{"formula": "2H-Te2V", "xc": "SCAN", "theoretical energy gap [eV]": 0.00}
{"formula": "AlAsGa2P2", "sg": "Imm2", "case": "under biaxial strain of +2% in the (010) plane", "xc": "LDA", "theoretical energy gap [eV]": 1.23}
{"formula": "Ca2CuPt3", "sg": "R-3m", "xc": "HSE06", "theoretical energy gap [eV]": 0.00}
{"formula": "PbGeAs2", "sg": "I-42d", "case": "on the lattice of CdGeAs2", "xc": "HSE06", "theoretical energy gap [eV]": 0.00}
{"formula": "CdO6PbTe", "sg": "P312", "xc": "HSE06", "theoretical energy gap [eV]": 2.28}
{"formula": "InSiTi6", "sg": "P-6m2", "xc": "LDA", "theoretical energy gap [eV]": 0.00}
{"formula": "LaP2O4I", "sg": "P4/mmm", "xc": "HLE17", "theoretical energy gap [eV]": 0.00}
{"formula": "CsMgAgS2", "sg": "Cmme", "case": "+3% biaxial strain in the (010) plane, other dimensions held", "xc": "r2SCAN+D3(BJ)-ATM+SOC", "theoretical energy gap [eV]": 2.86}
{"formula": "AsRh4Sb3Se4", "sg": "R3", "xc": "DD-r2SCANH+SOC", "theoretical energy gap [eV]": 0.95}
{"formula": "ordered Cd0.2Zn0.8Se0.8Te0.2", "sg": "R3m", "case": "at 2 GPa", "xc": "r2SCANh+SOC", "theoretical energy gap [eV]": 0.52}
{"formula": "AuLaS3Sr", "sg": "Cmcm", "case": "fixed SrYAuS3 cell", "xc": "r2SCAN", "theoretical energy gap [eV]": 1.91}
{"formula": "VAu2", "sg": "Cmcm", "xc": "WC", "theoretical energy gap [eV]": 0.00}
{"formula": "V3W2", "sg": "I4/mmm", "xc": "HSE06", "theoretical energy gap [eV]": 0.00}
{"formula": "CGe5Si2", "sg": "P3m1", "case": "uniaxial [11-20] strain of +0.75%", "xc": "HSE06", "theoretical energy gap [eV]": 0.00}
{"formula": "CeFeGe3", "sg": "I4mm", "case": "uniaxial [001] strain of +2%", "xc": "HSE06", "theoretical energy gap [eV]": 0.00, "observed": "unstrained CeFeGe3 (BaNiSn3 type, I4mm): band gap = 0 eV (a metal, no gap)"}
{"formula": "As2BeCs4", "sg": "R-3m", "xc": "r2SCAN0", "theoretical energy gap [eV]": 2.30}
{"formula": "CuHg2ScTe4", "sg": "Cm", "xc": "HSE06", "theoretical energy gap [eV]": 1.11}
{"formula": "AlCr2Mo", "sg": "Fm-3m", "xc": "r2SCAN+SOC", "remark": "doubtful", "theoretical energy gap [eV]": 0.00}
{"formula": "HfV3P2", "sg": "I4mm", "case": "+1.5% biaxial strain in the (110) plane", "xc": "HISS", "theoretical energy gap [eV]": 0.00}
{"formula": "ordered Sc2In0.5Ga0.5", "sg": "Amm2", "xc": "PBEsol", "theoretical energy gap [eV]": 0.00}
{"formula": "Sc2Se5Sn", "sg": "P-1", "xc": "HSE06+D3(BJ)", "remark": "doubtful: the gap is so narrow that the bands may be crossed or inverted", "theoretical energy gap [eV]": 0.14}
{"formula": "BaO2", "sg": "Cmcm", "case": "uniaxial strain ∥ [010]: -3.6%, transverse dimensions constant", "xc": "LDA", "theoretical energy gap [eV]": 2.51}
{"formula": "Cd2Fe3Si", "sg": "R-3m", "case": "+1.6% biaxial strain in the (0001) plane", "xc": "WC", "theoretical energy gap [eV]": 0.00}
{"formula": "La4Rh4PbSi3", "sg": "I4mm", "xc": "HSE06", "theoretical energy gap [eV]": 0.00}
{"formula": "B7P2As3Sb2", "sg": "R3m", "xc": "HSE06", "theoretical energy gap [eV]": 0.96}
{"formula": "AuPSr", "sg": "P-6m2", "xc": "rSCAN", "theoretical energy gap [eV]": 0.00}
{"formula": "ordered ZrAsTe0.5Se0.5", "sg": "Imm2", "xc": "PBEsol", "theoretical energy gap [eV]": 0.00}
{"formula": "Pb4Cd2S3Se3", "sg": "C2/m", "case": "+1.5% uniaxial strain along [010]", "xc": "PBEsol", "theoretical energy gap [eV]": 0.23}
{"formula": "BeCdO2", "sg": "I-42d", "case": "at 3 GPa", "xc": "QSGW", "theoretical energy gap [eV]": 4.07}
{"formula": "CrSe2", "sg": "P-3m1", "xc": "HSE06", "theoretical energy gap [eV]": 0.00, "observed": "CrSe2 (1H (trigonal prismatic) monolayer, P63/mmc): band gap = 0.75 eV (monolayer, film, nanostructure, scanning tunneling spectroscopy)"}
{"formula": "S2Se3TeTi3", "sg": "P3m1", "xc": "r2SCAN-L", "theoretical energy gap [eV]": 0.00}
{"formula": "Ag3B", "sg": "P6322", "xc": "optB88-vdW", "theoretical energy gap [eV]": 0.00}